DFT results

## monoclinic La3Rh2ZnGa2 (Cm, no. 8)
HSE12s results
DOS near E_F (about ±0.4 eV): 0.615 states/eV per atom

## tetragonal ordered ScAs0.5Sb0.5 (P4/mmm, no. 123)
DFT (PBEsol) results
remark: without LO-TO splitting
ω_max(Γ): 272 cm⁻¹

## triclinic C7H9NO2S (P1, no. 1), under 1 GPa
HSE06+D3 results
lattice parameter along the a axis: 4.941 Å
cell length b: 8.075 Å
cell parameter along the c axis: 9.574 Å
mass density: 1.574 g/cm^3
average nearest-neighbor distance: 1.156 Å
distance from oxygen to the closest atom in its first coordination shell: 1.426 Å
experiment: C7H9NO2S (P1): a = 5.156, b = 8.325, c = 9.858 Å (single crystal, 295 K, single-crystal X-ray diffraction, on the paper's own axes)

## orthorhombic ordered Ba1.5Sr0.5PbO4 (Amm2, no. 38)
HSE06 hybrid DFT results
calculated band gap E_g: 2.57 eV

## monoclinic Mn3TeO8 (P2, no. 3)
HSE06 hybrid DFT results
net magnetic moment μ: 0.92 Bohr magnetons per atom

## trigonal TaWSSe3 (P-3m1, no. 164)
rVV10 results
elastic modulus C33: 57.81 GPa
elastic modulus C44: 9.46 GPa
Hill-averaged Poisson ratio: 0.274

## tetragonal YTiMoIr2 (I-4m2, no. 119)
vdW-DF-cx results
remark: doubtful: it includes the strain energy of another functional's geometry
heat of formation: -0.53 eV/atom

## orthorhombic TiMnPdCd (Pmmm, no. 47), +1.5% biaxial strain parallel to (010)
r2SCAN meta-GGA results
remark: doubtful
net magnetic moment μ: 0.37 Bohr magnetons per atom